First-principles data

When 24R-silicon carbide is calculated with PET-OMat-S+D3(BJ) (machine-learned potential), the volume is 10 Å^3/atom. As measured, it has a volume of 10.37 Å³/atom (24-layer polytype, diffraction).

We ran DFT-PBEsol on GeSn4 (R-3m) and found that its volume is 32 Å^3/atom.